Simulation summary

Hg3Li2S4 in P-1
functional: PBEsol, on the structure from r²SCAN+rVV10
optical dielectric constant ε∞ (PBEsol): 6.88

Cr2SrO4 in Fd-3m
functional: r²SCAN+U
largest atomic magnetic moment: 2.52 μ_B
volume magnetization μ0M: 0.80 T
energy of the lowest non-ferromagnetic order relative to the ferromagnetic state: 6 meV per magnetic atom

TiGdNaO4 in P4/nmm
functional: r2SCAN meta-GGA
ρ_calc: 5.52 g/cm³
decomposition energy ΔEd (compound minus competing phases): 18 meV/atom
cohesive energy per atom: 6.24 eV per atom

InLuN2 in R-3m
functional: HSEsol
calculated smallest direct gap: 2.99 eV
ρ_calc: 10.42 g/cm³
decomposition energy ΔEd (compound minus competing phases): 92 meV/atom

Co2WCl7 in Pm
functional: r²SCAN+U
ρ_calc: 3.25 g/cm³
decomposition energy ΔEd (compound minus competing phases): 20 meV/atom

Cr2BaLi2O8 in R-3
functional: r2SCAN meta-GGA
oxidative decomposition voltage relative to lithium metal: 4.08 V
lower limit of the electrochemical stability window vs. Li: 2.65 V
Qox (first step, Li extraction): 70 mAh/g
specific capacity for the first step of reduction by lithium: 70 mAh/g

Sn3PbO4 in P4/nmm
functional: r2SCAN meta-GGA
calculated E_gap: 0.74 eV

ordered Cd0.5Zn0.5Se in P-4m2
functional: r2SCAN meta-GGA
net magnetic moment μ: 0.00 μB per atom

gamma-CuBr in F-43m
functional: r2SCAN meta-GGA
atomic volume: 22.6 Å³ per atom
experiment: volume 23.09 Å³/atom (diffraction)

Re2TaSiN2 in P-3m1
functional: r2SCAN meta-GGA
largest atomic magnetic moment: 0.26 μ_B
volume magnetization μ0M: 0.16 T
unsigned degree of spin polarisation at EF: 22 %
energy of the lowest non-ferromagnetic order relative to the ferromagnetic state: 1 meV per magnetic atom

VI3 in P6_3/mcm
functional: r²SCAN+U+rVV10
atomic volume: 35.9 Å³ per atom

ThCr2Si2-type Co2RbSe2
functional: r2SCAN meta-GGA
atomic volume: 22.0 Å³ per atom